DFT results

tetragonal Ba2Cu3O4Cl2 [I4/mmm]
functional: B3LYP
ΔH_f: -1.79 eV atom⁻¹

Na2O [Fm-3m]
functional: DFT (PBEsol)
unit-cell edge length a: 5.530 Å
observed: a = 5.555 Å (antifluorite)

C40 VSi2 [P6422]
functional: rVV10
net spin moment: 0.00 μ_B/atom

orthorhombic bismuth zinc oxyborate [Pba2]
functional: rVV10
calculated E_gap: 2.35 eV
observed: Bi2ZnB2O7 (phase not stated): band gap 3.03 eV

TeI4 [I41/amd]
functional: SCAN
mean atomic volume: 44.3 A^3/atom

bixbyite indium(III) oxide
functional: PBE0
compression modulus: 173 GPa
observed: bulk modulus 184 GPa (powder, synchrotron XRD in diamond anvil cell at room temperature)

tetragonal Eu2ZnGe2OS6 [P-42_1m]
functional: rev-vdW-DF2
local spin moment on Eu: 6.69 Bohr magnetons

A15 V3Ge
functional: vdW-DF2
net spin moment: 0.00 μ_B/atom

Mn2Al3Si3O11(OH)3 [P21/m]
functional: HSEsol
remark: in its own antiferromagnetic order
net spin moment: 0.00 μ_B/atom

Cr3Si-type Mo3Al
functional: BLYP
mean atomic volume: 15.9 A^3/atom

A15 Ti3Au
functional: RPBE
unit-cell edge length a: 5.154 Å
observed: a = 5.094 Å (A15)

cubic strontium aluminum niobate [Fm-3m]
functional: DFT (PBE)
calculated E_gap: 3.03 eV

cubic gallium antimonide
functional: DFT (PBE)
compression modulus: 45 GPa
observed: bulk modulus 56.3 GPa (zincblende)

orthorhombic Fe4O5 [Cmcm]
functional: rev-vdW-DF2
local spin moment on Fe: 3.43 Bohr magnetons
local spin moment on O: 0.20 Bohr magnetons

cubic rubidium tetrahydroborate [F-43m]
functional: revPBE
mean atomic volume: 15.9 A^3/atom

ZnSc2S4 [Fd-3m], on the r2SCAN structure
functional: G₀W₀@r²SCAN
calculated smallest direct gap: 2.13 eV
observed: optical gap 2.1 eV (spinel, optical absorption)

cubic uranium trisilicide [Pm-3m]
functional: MACE-MPA-0 (a learned potential that was trained on PBE), at its own relaxed structure and not DFT's
mean atomic volume: 16.3 A^3/atom
observed: volume 16.44 Å³/atom (diffraction)

orthorhombic CsLu7S11 [Cmce], at the r2SCAN+rVV10 geometry
functional: r²SCAN0
calculated E_gap: 3.72 eV

monoclinic LiSrBO3 [P2_1/c]
functional: DFT (r2SCAN)
mean atomic volume: 11.7 A^3/atom
observed: volume 11.64 Å³/atom (diffraction)

body-centered cubic barium metal
functional: HSEsol
unit-cell edge length a: 5.014 Å
observed: a = 5.02 Å (bcc, 298 K)

hexagonal tungsten tetraboride [P6_3/mmc]
functional: DFT (PBE)
mean atomic volume: 8.3 A^3/atom

cubic Ba4Ag3Ge20 [Pm-3n]
functional: PBE+D3
P-wave velocity: 3.83 km s⁻¹
transverse speed of sound: 1.94 km s⁻¹
Θ_D: 225 K
observed: Debye temperature 323 K (type-I clathrate, calorimetric, heat capacity)

orthorhombic BiCu3O2(SeO3)2Cl [Pmmn]
functional: HSEsol
ΔH_f: -0.92 eV atom⁻¹

zinc blende cadmium telluride
functional: DFT (PBE)
mean atomic volume: 36.2 A^3/atom
observed: volume 34.01 Å³/atom (diffraction)